First-principles data

Calculations on Ag2MgGeTe4 (I-4) (temperature: 600, carriers: electrons, doping: 19) with r²SCAN's bands with HSE06's correction to the gap (with spin-orbit coupling) yield a theoretical band-gap energy (incl. SOC) of 0.95 eV.
With r²SCAN's bands with HSE06's correction to the gap (with spin-orbit coupling), we obtain for Nd2O2(O2) (C2/m) (temperature: 300, carriers: electrons, doping: 19) (remark: 4f levels left out) a theoretical band-gap energy (incl. SOC) of 5.27 eV.
With r²SCAN's bands with HSE06's correction to the gap (with spin-orbit coupling), we obtain for CuAu-ordered Ga0.5Al0.5N (temperature: 300, carriers: electrons, doping: 19) a theoretical band-gap energy (incl. SOC) of 4.18 eV.
With DFT-HSE06, we obtain for ordered Ga0.125Al0.875N (Cm) a theoretical band-gap energy (incl. SOC) of 5.24 eV, a ρ_calc of 3.66 g/cc and a decomposition energy (negative if stable) of 3 meV/atom.
With r²SCAN's bands with HSE06's correction to the gap (with spin-orbit coupling), we obtain for ordered Mg0.5Cd0.5SiP2 (I-4) (temperature: 600, carriers: electrons, doping: 19) a theoretical band-gap energy (incl. SOC) of 2.11 eV.
With r²SCAN's bands with HSE06's correction to the gap (with spin-orbit coupling), we obtain for ternary skutterudite Rh2Ge3Se3 (R-3) (temperature: 600, carriers: holes, doping: 19) a theoretical band-gap energy (incl. SOC) of 0.97 eV.
Calculations on Al22GdO34 (P-1) with DFT-HSE06 yield a theoretical band-gap energy (incl. SOC) of 1.41 eV.
With G0W0 from r²SCAN (with r²SCAN's spin-orbit coupling added), we obtain for ordered CdTe0.5Se0.5 (P-4m2) (gap: G0W0, wavelength: 589, thickness: 500) a theoretical band-gap energy (incl. SOC) of 1.38 eV and a theoretical band gap indirectness with SOC (E_dir − E_g) of 0.00 eV.
Calculations on Nb3LaO9 (C2/m) with DFT-HSE06 yield a theoretical band-gap energy (incl. SOC) of 3.32 eV, a ρ_calc of 5.14 g/cc and a decomposition energy (negative if stable) of 18 meV/atom. Experimentally, Nb3LaO9 (perovskite) has a band gap of 3.22 eV.
Calculations on Cu2SiS3 (Cmc21) (temperature: 600, carriers: electrons, doping: 19) with r²SCAN's bands with HSE06's correction to the gap (with spin-orbit coupling) yield a theoretical band-gap energy (incl. SOC) of 2.37 eV. As measured, Cu2SiS3 (Cc) has a band gap of 2.56 eV (powder).
With r²SCAN's bands with HSE06's correction to the gap (with spin-orbit coupling), we obtain for chalcopyrite MgSiAs2 (I-42d) (temperature: 600, carriers: electrons, doping: 19) a theoretical band-gap energy (incl. SOC) of 1.73 eV. In experiments on MgSiAs2 (I-42d), the band gap is 1.83 eV.
With r²SCAN's bands with HSE06's correction to the gap (with spin-orbit coupling), we obtain for Al2Te2Se (Cc) (temperature: 600, carriers: electrons, doping: 19) a theoretical band-gap energy (incl. SOC) of 2.73 eV.